{"compound": "HfZrTiSe₆", "space_group": "P3m1, no. 156", "method": "rev-vdW-DF2", "formation energy [eV per atom]": -1.3}
{"compound": "Cu₂Ag₃Sn", "space_group": "Amm2, no. 38", "system": "at 1.5 GPa", "method": "PET-MAD-S 1.6 (machine-learned potential)", "volume [Å3/atom]": 16}
{"compound": "Sn2Ge5Si", "space_group": "P3m1", "method": "PET-OMat-S (machine-learned potential)", "volume [Å3/atom]": 27}
{"compound": "Pb₂ZrHfO₆", "space_group": "Pmm2, no. 25", "method": "DFT (r2SCAN)", "formation energy [eV per atom]": -2.7}
{"compound": "Bi₂Te₃", "system": "atomically thin sheet", "method": "PBE+D3(BJ)", "calculated band gap [eV]": 1.1}
{"compound": "In2PAs", "space_group": "P-4m2", "system": "+3% uniaxial strain along [001]", "method": "DFT (r2SCAN)", "energy relative to the unstrained structure [meV atom⁻¹]": 4.269, "σ_uniaxial (tensile > 0) [GPa]": 1.801}
{"compound": "W₂MoCrN₄", "space_group": "P-3m1, no. 164", "method": "DFT (PBEsol)", "remark": "doubtful", "lattice constant a [Å]": 2.819, "c [Å]": 11.03, "crystal density [g cm⁻³]": 12.51, "average nearest-neighbor distance [Å]": 2.118, "shortest Cr–X distance (X in the first shell) [Å]": 2.080, "largest Cr–ligand distance in the first coordination shell [Å]": 2.080}
{"compound": "IrNi₃GeSi₃", "space_group": "Pm, no. 6", "system": "+0.75% biaxial strain in the (001) plane", "method": "DFT (PBEsol)", "lattice constant a [Å]": 5.265, "cell length b [Å]": 3.416, "c [Å]": 5.761, "crystal density [g cm⁻³]": 8.418, "average nearest-neighbor distance [Å]": 2.323, "shortest Ge–X distance (X in the first shell) [Å]": 2.316}
{"compound": "AgAuF₄", "space_group": "I4/mcm, no. 140", "system": "-2% biaxial strain in the (001) plane", "experimental value": "unstrained AgAuF4 (I4/mcm): volume = 15.12 Å³/atom (diffraction)", "method": "vdW-DF-cx", "volume [Å3/atom]": 15}
{"compound": "Mn2CoNiGe2", "space_group": "P-6m2", "method": "DFT (PBEsol)", "electronic density of states near the Fermi level (within about 0.2 eV) [states/eV per atom]": 0.775, "spin polarization near the Fermi level [%]": -16.62, "largest local magnetic moment (spin contribution) [Bohr magnetons]": 2.472}
{"compound": "TaNb3N4", "space_group": "Pmm2", "system": "-1% biaxial strain in the (001) plane", "method": "DFT (PBE)", "calculated band gap [eV]": 0.0}
{"compound": "ordered Ta₀.₅Nb₀.₅N", "space_group": "P3m1, no. 156", "method": "SevenNet-0 (machine-learned potential)", "GH [GPa]": 48.26, "Hill-averaged Young's modulus [GPa]": 134.4, "C11 [GPa]": 262.2, "C12 [GPa]": 155.8, "C13 [GPa]": 163.0, "C33 [GPa]": 456.8}